When BGaN2 (Pmm2, #25) (in the AlBN2 lattice) is calculated with r²SCAN+D3(BJ), the conduction-band effective mass is 0.50 m0.
When C2Y (P6/mmm, #191) (in the YB2 lattice) is calculated with PW91, the DOS near EF (about ±0.2 eV) is 0.447 states/eV per atom.
When AlMgSi (P4/nmm, #129) is calculated with rev-vdW-DF2, the DOS near EF (about ±0.2 eV) is 0.350 states/eV per atom.
When AuCoSe4 (P2_1/c, #14) (+1% (001) biaxial strain) is calculated with DFT-PBE, the cell parameter a is 6.572 Å, the lattice parameter b is 6.074 Å, the unit-cell edge length c is 6.000 Å, the D_calc is 7.942 g/cm3, the average nearest-neighbor distance is 2.461 Å and the shortest bond length from Au to its first coordination sphere is 2.582 Å.
When a sheet of BN (+1.5% biaxial strain in its plane) is calculated with DFT-PBEsol (remark: without LO-TO splitting), the highest phonon wavenumber at q = 0 (without LO–TO splitting) is 1278 cm⁻¹.
When As2Ba (P6/mmm, #191) (in the BaSi2 lattice) is calculated with r²SCAN+D3(BJ), the DOS near EF (about ±0.2 eV) is 0.306 states/eV per atom.
When Co2Ir (P-3m1, #164) (under uniaxial strain of +1.2% in the [0001] direction) is calculated with DFT (LDA) (remark: not the ground state), the DOS near EF (about ±0.2 eV) is 1.417 states/eV per atom, the average electron speed at the Fermi level is 3.076 10⁵ m/s, the degree of spin polarisation around EF is -10.17 %, the maximum local spin moment is 1.392 Bohr magnetons, the elastic strain energy is 2.313 meV atom⁻¹ and the uniaxial stress (tension positive) is 5.520 GPa.
We ran PBE+U on Fe2O5Sr3 (Immm, #71) and found that its maximum local spin moment is 3.680 Bohr magnetons. In the lab, it shows an ordered moment of 2.76 μB (for Fe, 1.4 K, neutron powder diffraction).
We ran PET-OMAD-S (machine-learned potential) on ordered Sn0.1Si0.4Ge0.5 (I-4m2, #119) (+1.5% (001) biaxial strain) and found that its elastic strain energy is 3.316 meV atom⁻¹ and its average in-plane stress (σxx + σyy)/2 (tensile > 0) is 1.537 GPa.
When an ultrathin sheet of ordered In0.5Ga0.5S0.5Se0.5 is calculated with DFT-PBEsol (remark: without LO-TO splitting), the highest phonon wavenumber at q = 0 (without LO–TO splitting) is 300 cm⁻¹.
When CdI2-type Br2Mg (P-3m1, #164) is calculated with PBE+D3(BJ), the computed band gap Eg is 4.37 eV. Experimentally, it has a band gap of 8.2 eV.
We ran PBE+D3 on ordered NaGaSe1.5Te0.5 (P3m1, #156) and found that its computed band gap Eg is 0.00 eV.